Calculated properties

| compound | space group | case | experiment | theory | remark | result |
|---|---|---|---|---|---|---|
| RhCo | P4mm | (110) surface, 7.4 Å thin film | - | BEEF-vdW | - | net magnetic moment 1.23 μB per atom |
| tetratantalum hafnium pentacarbide (HfTa4C5) | I4/m | - | - | PET-OMat-S (machine-learned potential) | - | formation energy -0.73 eV per atom |
| ZrTi2SnSe8 | - | neutral V_Se (next to 1 Sn and 2 Ti) in a sheet, 24 atoms/cell | - | HSE06 | doubtful | ionization potential 5.99 eV |
| MnGaGe | I4/mmm | (001) surface, 11.5 Å film | - | PBEsol | - | density of states within about 0.2 eV of the Fermi level 0.721 states/eV per atom; largest spin moment on one atom 2.030 μB |
| post-perovskite magnesium metagermanate | - | (110) surface, 5.4 Å thin film | bulk MgGeO3 (Pbca): optical gap = 5.68 eV (polycrystal, 295 K, diffuse reflectance) | HSE06 | - | calculated smallest direct gap 3.949 eV |
| ordered Rb0.5K2.5As | P3m1 | neutral Cu_i, 24-atom cell, chemical potentials of the pure elements | - | LDA | doubtful: it includes the strain energy of another functional's geometry | formation energy 1.28 eV |
| chrome carbide (Cr3C2) | Cmcm | - | - | r2SCAN | - | density of states within about 0.4 eV of the Fermi level 0.738 states/eV per atom |
| Ag3AuSn2S4Te2 | P1 | - | - | PET-OMAD-S+D3(BJ) (machine-learned potential) | - | volume 24.5 Å³ per atom |
| MgPt4Zn2Ge | P4/mmm | - | - | r2SCAN | - | density of states within about 0.4 eV of the Fermi level 0.265 states/eV per atom |
| Al5P2AsSb2 | Imm2 | (100) surface, 6.1 Å thin film | - | HSE06 | - | electron affinity 4.89 eV |
| SbH4I | P4/nmm | - | - | LAK | - | hole mass (harmonic mean over directions) 0.896 m_e |
| Co5Pt4 | I4/mmm | (100) surface, 7.8 Å thin film | - | HSE06 | doubtful: it includes the strain energy of another functional's geometry | surface energy 1.70 J/m² |
| ScHfN | P3m1 | (11-20) surface, 4.8 Å thin film | - | r2SCAN | - | work function 3.10 eV |
| CeTeCl | - | (001)-oriented film, ca. 8 Å thick | - | PBEsol | - | density of states within about 0.2 eV of the Fermi level 2.599 states/eV per atom; spin polarisation near the Fermi level 99.76 %; largest spin moment on one atom 0.989 μB |
| Cu2MnGaSe4 | I-42m | neutral Ga_Mn, 32 atoms/cell | - | PBEsol+DMFT | - | largest lasting moment of a d shell in the paramagnet 4.383 μB; largest instantaneous moment of a d shell 4.441 μB |
| NaLiZnSe2 | C2/m | (010) surface, 8.1 Å thin film | - | SevenNet-l3i5 (machine-learned potential) | - | surface energy 0.39 J/m² |
| In2ZrI6 | R-3 | sheet, 4 layers | - | rVV10 | - | electron affinity 4.36 eV |
| Sr2Zn2GeSn | P-6m2 | - | - | MS-PBEl | doubtful: it includes the strain energy of another functional's geometry | formation energy -0.51 eV per atom |
| TlAu3O6 | C2/m | ultrathin sheet, 1L | - | GW (G0W0@r2SCAN) | - | calculated smallest direct gap 4.132 eV |
| TaNb2MoS8 | P-6m2 | Sb substituting for Ta, 1 in 4 | - | LDA | doubtful: it includes the strain energy of another functional's geometry | substitution energy 4.91 eV |
| Pt5Al | C2/m | - | - | HSE06 | - | calculated band gap 0.00 eV |
| Ag2Te2O7 | Imma | vanadium dopant on a tellurium site (site 2 of 2), 1/8 substitution | - | HSE06 | - | substitution energy -3.86 eV |
| Cd2Zn3S3Se2 | Imm2 | (100) surface, 7.9 Å film | - | HSEsol+SOC | - | calculated smallest direct gap 2.671 eV |
| CaLa2In9 | P4/mmm | neutral V_In (site 3 of 4), 24-atom cell, chemical potentials of the pure elements | - | LDA | doubtful: it includes the strain energy of another functional's geometry | formation energy 1.40 eV |
| RuAsP | P2/m | neutral V_As, 24-atom cell, chemical potentials of the pure elements | - | PBEsol | - | formation energy 3.39 eV |
| Ti2MnSe4S2 | C2/m | - | - | HSE06 | - | net magnetic moment 0.33 μB per atom |
| RbCl3 | P-1 | (100) surface, 22.0 Å film | - | r2SCAN | - | electron affinity 4.54 eV |
| 1T-HfSe2 | P-3m1 | sheet, 2 layers | - | LDA | - | ionization potential 5.73 eV |
| Hf2Pd2Te7Cl | Cm | long dopant–dopant distance | - | optB88-vdW | doubtful: it includes the strain energy of another functional's geometry | interaction energy of the pair (negative for attraction) -0.452 eV |
| BaCuMnSe3 | Cmcm | (110) surface, 3.8 Å thin film | - | PBEsol | - | ionization potential 4.45 eV |
| Ti2B3 | C2/c | C_B (site 3 of 3), 1/30 substitution | - | r2SCAN | - | substitution energy 0.47 eV |
| Hf3Pd5 | P4/mmm | - | - | MACE-MPA-0 (machine-learned potential) | without LO-TO splitting | highest zone-center phonon frequency 176 cm⁻¹ |